As measured, Na2TiO3 (phase not stated) has a density of 3.19 g/cm³. With HSE06, we obtain for Na2TiO3 (P-1) a calculated minimum direct band gap of 5.07 eV and a volumetric mass density of 3.59 g cm⁻³.
With r²SCAN+rVV10, we obtain for Sc5Re2C7 (Cmmm) an ωp,max of 3.90 eV and a ratio of the largest to the intermediate principal plasma frequency of 1.2.
With r²SCAN, we obtain for MgAl (P4/mmm) an imaginary part of the interband dielectric function averaged over 800–2500 nm of 18.3, an average C_abs/V of a small sphere in water (λ = 700–1350 nm) of 2.8 μm² per μm³ and an average C_abs/V of a small sphere in water (λ = 400–700 nm) of 4.6 μm² per μm³.
Calculations on YPt5P (P4/mmm) with PBEsol yield a volumetric mass density of 16.21 g cm⁻³ and a density of states at the Fermi level of 0.21 per eV per atom.
Calculations on Ba(SCN)2 (Pmn2_1) with r²SCAN yield a ΔHf of -0.55 eV per atom.
Experiment gives SeO2 (selenolite, tetragonal, P42/mbc) a density of 4.161 g/cm³ (299 K, X-ray diffraction). With r²SCAN+rVV10, we obtain for SeO2 (Ama2) a volumetric mass density of 4.42 g cm⁻³, a decomposition energy ΔEd (compound minus competing phases) of 7 meV atom⁻¹ and a cohesive energy of 3.55 eV per atom.
With PBEsol, we obtain for MgPdPt3In3 (R-3m) a net spin moment of 0.00 μ_B/atom.
Calculations on ZrMoSi (Pnma) with r²SCAN yield a ΔHf of -0.76 eV per atom.
With PBEsol, we obtain for SrZnSi2 (Cmcm) a logarithmic average phonon frequency ω_log of 15.6 meV, a λL (clean limit) of 59 nm, an intrinsic coherence length ξ0 of 714 nm, a relative spread of the superconducting gap Δk across the Fermi surface of 99 % and a λ⟨ω²⟩ of 240 meV².
Calculations on SrNdON (P4/mmm) (temperature: 600, doping: 20) with r²SCAN yield a maximum n-type power factor along the best axis at 600 K (τ = 10 fs) of 25.2 μW/(cm K²), a transport effective mass of holes for p = 10²⁰ cm⁻³ at 600 K of 0.41 mₑ, a Nv*K* for holes (p = 10²⁰ cm⁻³, T = 600 K) of 4.8 and a peak thermoelectric power factor (PF) for holes along the most favourable axis at 600 K with a constant relaxation time of 10 fs of 54.9 μW/(cm K²).
With r²SCAN+rVV10, we obtain for KTa2S4 (Pm) a net spin moment of 0.00 μ_B/atom.
With r²SCAN+rVV10 with independent particles and r²SCAN+rVV10's gap, where absorption reaches 1 per μm, we obtain for KSrAs (Pnma) an optical absorption edge taken at α = 1 μm⁻¹ of 1.96 eV.
With r²SCAN, we obtain for O3-NaRhO2 (R-3m) a volumetric mass density of 6.10 g cm⁻³, a decomposition energy ΔEd (compound minus competing phases) of -79 meV atom⁻¹ and a cohesive energy of 4.40 eV per atom.
With a learned potential, at 300 K with vibrations, on a structure that the potential relaxed and DFT didn't, we obtain for LiCu2Ga4 (P4/mmm) a finite-temperature volume V at 300 K (MLIP, vibrations included) of 15.33 Å^3/atom.
With r²SCAN, we obtain for MgMoB3 (Cmcm) a net spin moment of 0.00 μ_B/atom.
Calculations on NaAgIn4Bi (P4/mmm) with linear response in PBEsol yield an electron-phonon coupling constant of 1.04.
Calculations on PdP4 (C2/m) with r²SCAN yield a cell volume per atom of 17.0 Å^3/atom.
In the lab, CuSe (P63/mmc) shows a formation enthalpy of -39.6 kJ/mol, or -0.205 eV per atom (at 298 K, by calorimetry). Calculations on CuSe (P4/nmm) with PBEsol yield a ΔHf of -0.09 eV per atom.
With r²SCAN, we obtain for Sr2Ge2TeO9 (I222) (remark: without LO-TO splitting) a highest Γ-point phonon frequency of 755 cm^-1.
Calculations on TaCo2P3 (P-6m2) with r²SCAN yield a ΔHf of -0.62 eV per atom.
Calculations on CrBr2 (C2/m) with r²SCAN+rVV10 yield a DOS effective mass of electrons mde of 4.59 mₑ, a m*e along the lightest axis of 0.78 mₑ, a CB to CB+1 separation ΔE at the CBM k-point of 2.02 eV, a hole DOS mass of 5.04 mₑ, a mh* along the lightest direction of 1.32 mₑ and a highest hole effective mass in any crystal direction of 10.52 mₑ.
Calculations on Re3BeAlSi4 (I4mm) with LDA yield a TDDFT absorption depth at 30.4 nm of 74.2 nm, a TDDFT absorption depth at 58.4 nm of 11.4 nm, a R(30.4 nm) from TDDFT of 0.33 % and a R(58.4 nm) from TDDFT of 41.8 %.
With r²SCAN, we obtain for LiPmCu2As2 (P-3m1) a cell volume per atom of 16.9 Å^3/atom.
Calculations on AcTc4Si2 (Cmmm) with linear response in PBEsol yield an electron-phonon coupling constant of 0.64.